{"formula": "Co2Ni5", "sg": "C2/c", "xc": "DFT-r2SCAN", "compression modulus [GPa]": 222}
{"formula": "Sr2(O2)F2", "sg": "C2/m", "xc": "r2SCAN+rVV10", "compression modulus [GPa]": 80}
{"formula": "AgHg2GaS4", "sg": "Pmn21", "xc": "r2SCAN+rVV10", "compression modulus [GPa]": 64}
{"formula": "Cu4GaAl7O16", "sg": "P2/m", "xc": "r2SCAN+U", "compression modulus [GPa]": 203}
{"formula": "Au3HfTe4", "sg": "C2/m", "xc": "DFT-r2SCAN", "compression modulus [GPa]": 22}
{"formula": "La4AuCl3", "sg": "I4/mmm", "xc": "r2SCAN+rVV10", "compression modulus [GPa]": 64}
{"formula": "Zr4GaC3", "sg": "P63/mmc", "xc": "DFT-r2SCAN", "compression modulus [GPa]": 168}
{"formula": "La2Sn2O7", "sg": "P21/c", "observed": "La2Sn2O7 (Fd-3m): bulk modulus 188.9 GPa (powder, ultrasonic resonance)", "xc": "r2SCAN+rVV10", "compression modulus [GPa]": 48}
{"formula": "CsMgTl11", "sg": "C2/m", "xc": "r2SCAN+rVV10", "compression modulus [GPa]": 31}
{"formula": "YB6", "sg": "Pm-3m", "observed": "bulk modulus 165.9 GPa (cubic CaB6-type, 300 K, synchrotron X-ray diffraction in diamond anvil cell)", "xc": "DFT-r2SCAN", "compression modulus [GPa]": 180}
{"formula": "Tl2ErCl5", "sg": "Pnma", "xc": "r2SCAN+rVV10", "compression modulus [GPa]": 28}
{"formula": "HgGe2O5", "sg": "P-1", "xc": "DFT-r2SCAN", "compression modulus [GPa]": 132}
{"formula": "BaPtIn6", "sg": "P4/mmm", "xc": "DFT-r2SCAN", "compression modulus [GPa]": 58}
{"formula": "YTi2Pd9", "sg": "P4/mmm", "xc": "DFT-r2SCAN", "compression modulus [GPa]": 173}
{"formula": "LiNi6Ga6", "sg": "Immm", "xc": "DFT-r2SCAN", "compression modulus [GPa]": 141}
{"formula": "Li4CuAgGe2", "sg": "I-42d", "xc": "r2SCAN+rVV10", "compression modulus [GPa]": 65}
{"formula": "GeSi29N40", "sg": "Pm", "xc": "DFT-r2SCAN", "compression modulus [GPa]": 253}
{"formula": "norsethite BaMg(CO3)2", "sg": "R-3c", "observed": "bulk modulus 66.2 GPa (single crystal, single-crystal X-ray diffraction in a diamond-anvil cell)", "xc": "DFT-r2SCAN", "compression modulus [GPa]": 76}
{"formula": "La2IrGe2", "sg": "C2/m", "xc": "DFT-r2SCAN", "compression modulus [GPa]": 78}
{"formula": "Ti3Cu4Al2", "sg": "P-3m1", "xc": "DFT-r2SCAN", "compression modulus [GPa]": 140}
{"formula": "SnC6P2H18Cl4", "sg": "P21/c", "xc": "r2SCAN+rVV10", "compression modulus [GPa]": 11}
{"formula": "CrFeCo4Al2", "sg": "R-3m", "xc": "DFT-r2SCAN", "compression modulus [GPa]": 207}
{"formula": "MoCoAs", "sg": "Pnma", "xc": "DFT-r2SCAN", "compression modulus [GPa]": 216}
{"formula": "Ag2BeSnSe4", "sg": "I-42m", "xc": "r2SCAN+rVV10", "compression modulus [GPa]": 59}